RhTeCl (P-3m1) was studied in vdW-DF-cx, where its total magnetic moment per atom equals 0.00 μ_B/atom. Rb$_3$NaMg$_4$H$_{12}$ (Im-3m) was studied in an optimally tuned hybrid with spin-orbit coupling, where its theoretical bandgap equals 4.80 eV. Si: silicon with 4 H added, structure 2704d3 was studied in r²SCAN, where its ΔE vs. initial structure equals -3.20 eV. Within r²SCAN, LaMgSi (P4/nmm) is found to have a total magnetic moment per atom of 0.27 μ_B/atom. Rb$_4$PbO$_4$ (P-1) was studied in r²SCAN, where its mass density equals 4.83 g/cm^3, its energy relative to competing phases equals -78 meV per atom and its cohesive energy E$_c$ equals 3.27 eV per atom. 20 um 2H-BP with 3E15/cm3 doping was studied in Quantum ESPRESSO (PBE) (remark: an upper limit), where its log₁₀ of the tunnelling current density J$_t$ at the breakdown voltage equals -20 A/cm². GaAs, doped with 10^18.7 cm⁻³ Zn, grown at 1000 °C with anion share 0.8 and 10^−1 bar of hydrogen, annealed at 550 °C was studied in our DFT code (r2SCAN) (remark: in holes, at the solubility limit), where its log₁₀ of the upper limit on doping in cm⁻³ equals 20.73. Al2O3: the α-Al2O3(0001) surface with 1 Cl, 1 F and 2 H added, and 1 O removed, structure b498be was studied in r²SCAN, where its ΔE vs. initial structure equals -0.21 eV. Within LDA, Mg$_2$RhAu (P4/mmm) is found to have a mass density of 9.54 g/cm^3 and an electronic density of states at the Fermi level N(E$_F$) of 0.26 per eV per atom. Within r²SCAN, D022 MoNi$_3$ (I4/mmm) is found to have a cell volume per atom of 11.6 Å^3/atom. In the lab, MoNi3 (Pmmn) shows a volume of 11.90 Å³/atom (diffraction). Within r2SCAN, against HSE06's band edges, Na replacing Ca in B1 calcium sulfide is found to have an energy of the defect's acceptor level (E$_{VBM}$ = 0) of 0.39 eV and a min(E$_T$ − E$_V$, E$_C$ − E$_T$) for the deepest defect level of 0.39 eV. the Ru/Co$_2$/Rh$_1$ stack under +0.5% strain was studied in Quantum ESPRESSO (ultrasoft), where its work function W equals 5.13 eV. Within GGA-PBE, CsTaSe$_3$ (P6$_3$/mmc) is found to have a total magnetic moment per atom of 0.00 μ_B/atom. Within GGA-PBE, LuCCl (C2/m) (compare: mixture) is found to have a DFT-PBE atomic volume of 20.91 Å^3/atom and an energy of formation calculated with the PBE functional of -1.199 eV per atom. Within r2SCAN+rVV10, BaSr3CaPt5 (Cmcm) is found to have a ΔE$_f$ of -0.82 eV per atom. Within a learned potential, which relaxed it where DFT didn't, Ti$_5$Ta$_2$C$_2$N$_6$ (P-1) is found to have a MLIP-relaxed volume of 10.34 Å^3/atom, a formation energy ΔE$_f$ predicted by a machine-learned interatomic potential (MLIP) for its own relaxed structure of -1.350 eV per atom and a MLIP hull distance at the MLIP-optimized geometry of 115 meV per atom. Li3BN2 (P42/mnm) was studied in r2SCAN+rVV10, where its ΔE$_f$ equals -0.98 eV per atom. When Li3BN2 (P42/mnm) is measured, the formation enthalpy is -534.5 kJ/mol (high-temperature oxide melt drop solution calorimetry). Pt4Si (I4/mcm) was studied in r²SCAN, where its total magnetic moment per atom equals 0.00 μ_B/atom. Within r²SCAN, monoclinic copper(II) fluoride is found to have a ΔE$_f$ of -1.83 eV per atom. Experimentally, it has a formation enthalpy of -542.7 kJ/mol (298 K). RbBaInTe$_3$ (Cmcm) was studied in r2SCAN+rVV10, where its total magnetic moment per atom equals 0.00 μ_B/atom. Within G0W0@r2SCAN, bismuthyl nitrate (Pcca) is found to have a one-shot GW band gap of 4.90 eV. Within r²SCAN, BaPbTi$_2$O$_6$ (R3m) is found to have a hole self-trapping energy of 0.15 eV and a self-trapped hole level depth of 0.83 eV. Within r²SCAN, the diplatinum silicide(001) surface (Pnma) is found to have a γ$_{surf}$ of 1.46 J/m². Within r²SCAN, Ce3Ni4Si4 (Immm) is found to have a ΔE$_f$ of -0.78 eV per atom. Within our DFT code (r2SCAN), WSe$_2$ grown in a hydrogen ambient (10^−3.5 bar, 600 °C, anion share 0.6) with Nb at a doping level of 10^20.65 cm⁻³ and given a post-growth anneal at 600 °C is found to have a log10 of the hole concentration in cm⁻³ of 20.65, an E$_A$ − E$_V$ of 0.0823 eV, a base-10 logarithm of the equilibrium solubility in cm⁻³ of 20.68 and a supersaturation of the dopant of -0.0122 eV. Within r2SCAN+rVV10, Nb$_2$CSe$_2$ (P3m1) is found to have a total magnetic moment per atom of 0.00 μ_B/atom. Within r2SCAN+rVV10, the Rb$_2$LiTlCl$_6$(110) surface (Fm-3m) is found to have an ionisation energy I at the semilocal level of 7.77 eV and an electron affinity at the semilocal level of 5.66 eV. Within our DFT code (LDA), mixed H/SH-terminated Si(111) (H:SH = 2:1) is found to have an energy of grafting of -0.161 eV per site and an electron affinity (EA) of 4.49 eV. Within r²SCAN, BeCN$_2$ (Pmc2$_1$) is found to have a cell volume per atom of 10.5 Å^3/atom. Within the study of a defect (r2SCAN+rVV10, against HSE06's band edges), an Ag-site vacancy in LuAgTe$_2$ (P-42$_1$m) is found to have a formation energy of the defect with the Fermi level at mid-gap, under growth conditions that favour it of -0.10 eV. Within r²SCAN, FeCo2Si6 (Immm) is found to have a cell volume per atom of 12.6 Å^3/atom. the Mg$_2$Cu$_2$GaAl(010) surface (Cmcm) was studied in RPBE (remark: on (010), nearest to Cu), where its RPBE activation energy for H$_2$ dissociation from the gas phase equals 1.00 eV, its E$_{TS}$ for H$_2$ dissociation in RPBE equals 1.00 eV and its RPBE dissociative adsorption energy of H$_2$ (adjacent fragments) equals 0.21 eV.